SCAN gives RhPdNi2Ge2 (space group P4mm) a N(E) within ~0.4 eV of EF of 0.418 states/eV per atom. r2SCAN meta-GGA gives MgPd2Sb (space group Immm) a N(E) within ~0.4 eV of EF of 0.303 states/eV per atom. r2SCAN meta-GGA gives Zr3C2As (space group P63/mmc) (fixed Ti3C2As cell) a N(E) within ~0.4 eV of EF of 0.311 states/eV per atom. r2SCAN meta-GGA gives BaRh2Cd (space group R-3m) a N(E) within ~0.4 eV of EF of 0.695 states/eV per atom and a highest Γ-point phonon frequency of the simulation cell of 210.9 cm⁻¹. WC predicts that GaAl5N5P (space group P3m1) has a N(E) within ~0.4 eV of EF of 0.086 states/eV per atom. r2SCAN meta-GGA predicts that Mg6ZnCd3 (space group Cm) has a N(E) within ~0.4 eV of EF of 0.300 states/eV per atom and a highest Γ-point phonon frequency of the simulation cell of 290.3 cm⁻¹. GGA-PBEsol gives TiSi4TaC6 (space group P3m1) (+1.2% biaxial strain in the (10-10) plane) (remark: doubtful: the average over energy may be far from the value at the Fermi level itself, and can even change the other way) a N(E) within ~0.4 eV of EF of 0.182 states/eV per atom. r2SCAN meta-GGA predicts that Zr3As4 (space group I-43d) has a N(E) within ~0.4 eV of EF of 0.208 states/eV per atom. AM05 gives VAu4 (space group Fmmm) a N(E) within ~0.4 eV of EF of 0.677 states/eV per atom. r2SCAN meta-GGA predicts that MnGa4 (space group Im-3m) (8 GPa) has a N(E) within ~0.4 eV of EF of 0.237 states/eV per atom, a highest Γ-point phonon frequency of the simulation cell of 385.7 cm⁻¹ and a highest spin moment of any atom of 1.637 μB. In experiments on MnGa4 (Im-3m), the ordered moment is 0.8 μB (for Mn, at 1.5 K, by neutron powder diffraction, on a polycrystal). r2SCAN meta-GGA predicts that SrRuO4F (space group C2/m) has a N(E) within ~0.4 eV of EF of 0.326 states/eV per atom, a DOS spin polarization near EF of 82.87 % and a highest spin moment of any atom of 0.434 μB. HSE12s gives BaSrAg4Ge2Si2 (space group Amm2) a N(E) within ~0.4 eV of EF of 0.297 states/eV per atom and a formation energy referenced to the I4mm phases of SrAg2GeSi and BaAg2GeSi of 4.744 meV per atom.